Compound & Symmetry & Case & Functional & Result & lab value \\
\hline
Ir4ZnB3 & Pmmm, orthorhombic & - & DFT (r2SCAN) & density 15.66 g/cm³; energy above competing phases 4 meV/atom; cohesive energy 6.37 eV/atom; states at Fermi level 0.27 per eV per atom & - \\
SnVO4 & I41md, tetragonal & start: HSE06 & spin-polarised G0W0 from HSE06 (with r2SCAN+U's spin-orbit coupling added) & band gap by G0W0 from HSE06 with spin-orbit coupling 2.83 eV; splitting of the conduction edge between the spins by G0W0 from HSE06 with spin-orbit coupling 0.00 eV; margin from the conduction edge up to the lowest empty d level by G0W0 from HSE06 with spin-orbit coupling 0.00 eV & - \\
InGeSe & R-3m, rhombohedral & - & r2SCAN+rVV10 & volume 27.3 Å³/atom & - \\
Ho4PdGa12 & Im-3m, cubic & - & DFT (r2SCAN) & density 8.58 g/cm³; energy above competing phases -14 meV/atom; states at Fermi level 0.18 per eV per atom & - \\
Hf3NbCo8 & R3m, rhombohedral & - & DFT (r2SCAN) & shear modulus 87 GPa; Young's modulus 227 GPa & - \\
La2CuS4 & P21/c, monoclinic & - & r2SCAN+rVV10 & formation energy -1.92 eV/atom & - \\
SiNCl & Pca21 & - & diffusion Monte Carlo on cohesion (with LDA's fixed nodes) & cohesive energy by diffusion Monte Carlo 5.01 eV per atom & - \\
YMoO3 & Pnma, orthorhombic & - & hybrid DFT (HSE06) & volume 12.1 Å³/atom & - \\
eta-Mn3N2 & - & - & PBEsol+DMFT at 600 K & magnetic ions' share of the states at the poorer edge of the gap by DMFT, taken as 0 if there is no gap or a wide band sets it 0.00 %; mean lasting moment of the Mn atoms by DMFT 4.14 μB & - \\
Zr2CoGe2 & C2/m & - & DFT (r2SCAN) & density 7.60 g/cm³; energy above competing phases 3 meV/atom; cohesive energy 5.53 eV/atom; states at Fermi level 0.36 per eV per atom & - \\
double perovskite Sr2InOsO6 & - & - & DFT (r2SCAN) & largest atomic moment 1.38 μB; magnetisation 0.00 T; lead of parallel spins over the best other order -16 meV per magnetic atom & ordered moment = 1.77 μB (for Os, by neutron diffraction) \\
Mg8Mn3O11 & R-3m, rhombohedral & - & the RPA on the spins' coupling (on r2SCAN+U's orbitals) & lead of parallel spins by the RPA -45 meV per magnetic atom & - \\